* SbCl5 [P63/mmc, hexagonal], at p = 0.5 GPa: r2SCAN+D4 mean atomic volume 30 A^3/atom [lab value: SbCl5 (P63/mmc) at ambient pressure: volume 31.50 Å³/atom (diffraction)]